Calculated properties

tetragonal RhCuAl2 in P4/mmm, (001) biaxial strain, ε = -1% by DFT-PBE -> mean atomic volume 13.4 A^3/atom
BiSbSe3 in Cc, -2% biaxial strain in the (100) plane by DFT-PBE -> directionally averaged hole effective mass (harmonic mean) 0.616 m0, E(ε) − E(0) 3.196 meV atom⁻¹, avg. in-plane stress (+ = tension) -0.856 GPa
WNbS3Se, sheet, uniaxial strain of -1.5% in the sheet plane, transverse to the shortest primitive vector by DFT (LDA) -> mean density of states in a window of roughly ±0.2 eV centred on E_F 0.540 states/eV per atom
wurtzite cadmium telluride by DFT-PBEsol -> C33 72.26 GPa, C44 11.82 GPa, Poisson's ratio ν_H in the Hill approximation 0.349, v_L (polycrystal) 3.214 km/s, aggregate shear-wave velocity V_S 1.548 km/s, elastic Debye temperature θ_D 160.1 K [experimental value: CdTe (cubic, F-43m): Debye temperature 162 K (300 K); CdTe (zincblende, F-43m): Poisson's ratio 0.41, longitudinal speed of sound 3.35 km/s, transverse speed of sound 1.7 km/s (300 K)]
Mo2Ni6Ge3 in Pmmn by DFT-PBE -> largest atomic spin magnetic moment 0.000 μB
tetragonal thallium tetrafluoroaluminate (TlAlF4) in I4/mcm by DFT-PBEsol -> directionally averaged hole effective mass (harmonic mean) 1.302 m0
TiMg in Pm-3m by r2SCAN+rVV10 -> mean density of states in a window of roughly ±0.2 eV centred on E_F 0.727 states/eV per atom, Fermi-surface average of v_F 2.421 10⁵ m/s
Pb2CdI6 in P3m1 by DFT (LDA) -> bulk modulus 18 GPa
trigonal ordered TiS0.5Se0.75Te0.75 in P3m1, using the Mo4S2Se3Te3 cell parameters by r2SCAN+rVV10 -> mean density of states in a window of roughly ±0.4 eV centred on E_F 0.660 states/eV per atom
monoclinic CoNiGeSi in P2_1, (010) biaxial strain, ε = -3% by MACE-MPA-0 (machine-learned potential) -> mean atomic volume 11.5 A^3/atom
orthorhombic RhIrO4 in Cmmm, (100) biaxial strain, ε = +1% by DFT-PBE -> lattice parameter a 6.359 Å, unit cell dimension b 6.509 Å, c 3.183 Å, density 9.053 g/cm3, mean nearest-neighbor separation 1.981 Å, shortest Ir nearest-neighbour distance 1.947 Å
InGaP2 in P3m1, -2.25% biaxial strain in the (10-10) plane by DFT-PBEsol -> conduction-band effective mass 0.12 m0 [experimental value: InGaP2 (alloy, F-43m): electron mass 0.092 m_e (film, optically detected cyclotron resonance)]